First-principles data

trigonal ordered In0.75Ga0.25Sb (P3m1) / GGA-PBEsol / atomic volume: 33.1 Å^3/atom
trigonal Zn3Cd2SnO6 (P3m1) / GGA-PBE / atomic volume: 14.9 Å^3/atom
hexagonal ordered Ta0.5Nb0.5MoCo6 (P-6m2) / PET-OMat-S (machine-learned potential) / atomic volume: 11.7 Å^3/atom
PbSb2O6-type SrSb2O6 / RPBE / atomic volume: 15.9 Å^3/atom [lab value: volume = 14.35 Å³/atom (294 K, diffraction)]
rhombohedral AuLiF6 (R-3), biaxially strained by -0.8% in the (0001) plane / r²SCAN / atomic volume: 12.0 Å^3/atom
orthorhombic ordered W0.75Mo0.25O3 (Pmmm), ε_[100] = -0.5%, uniaxial / CHGNet 0.3.0 (machine-learned potential) / atomic volume: 14.3 Å^3/atom
orthorhombic ordered Si0.5Ge0.5C7 (Imm2), biaxially strained by +1.5% in the (001) plane / PET-OMAD-S (machine-learned potential) / atomic volume: 7.2 Å^3/atom
cubic Ag (Fm-3m), ε_[110] = +3%, uniaxial / GGA-PBEsol / atomic volume: 16.7 Å^3/atom [lab value: unstrained Ag (Fm-3m): volume = 16.87 Å³/atom (diffraction)]
orthorhombic MoZr3N4 (Cmmm), pressure: 12 GPa / r²SCAN / atomic volume: 11.1 Å^3/atom
orthorhombic ordered Zr0.5Ti0.5MoSi2 (Pmm2) / GGA-PBE / atomic volume: 15.8 Å^3/atom
Sn5SiGe6 (P3m1), -1% biaxial strain in the (11-20) plane / GGA-PBEsol / atomic volume: 27.0 Å^3/atom
VTaSe4 (Cmmm), +0.75% uniaxial strain along [001] / GGA-PBE / atomic volume: 22.9 Å^3/atom
Nb6CoCu (Pm-3), -0.8% uniaxial strain along [001] / SevenNet-l3i5 (machine-learned potential) / atomic volume: 16.7 Å^3/atom
rhombohedral BiTlSeTe (R3m), biaxially strained by -2% in the (0001) plane / GGA-PBEsol / atomic volume: 30.7 Å^3/atom
trigonal HfWCr2N4 (P3m1) / SevenNet-l3i5 (machine-learned potential) / atomic volume: 9.8 Å^3/atom
LaBiGa2O6 (P4/mmm), at 5 GPa / SevenNet-l3i5 (machine-learned potential) / atomic volume: 11.6 Å^3/atom
cubic ordered PbZr0.5Ti0.5O3 (Fm-3m) / MACE-MPA-0 (machine-learned potential) / atomic volume: 13.6 Å^3/atom
tetragonal ZrSi2N4 (I-42d) / GGA-PBE / atomic volume: 10.7 Å^3/atom
monoclinic ordered HgS0.5Se0.5 (Cm) / GGA-PBEsol / atomic volume: 27.2 Å^3/atom
orthorhombic Ti3SrBa2O9 (Pmm2), ε_[100] = +1%, uniaxial / r²SCAN / atomic volume: 12.7 Å^3/atom
SnCsBrI2 perovskite (P4/mmm) / rev-vdW-DF2 / atomic volume: 46.4 Å^3/atom
tetragonal NiHf2 (I4/mcm) / SevenNet-l3i5 (machine-learned potential) / atomic volume: 17.9 Å^3/atom [lab value: volume = 17.95 Å³/atom (diffraction)]
tetragonal CuNa3O3 (P42/mnm) / GGA-PBEsol / atomic volume: 13.3 Å^3/atom [lab value: CuNa3O3 (Cmce): volume = 12.85 Å³/atom (diffraction)]
ZrNb3Si2C6 (P3m1) / r²SCAN / atomic volume: 13.3 Å^3/atom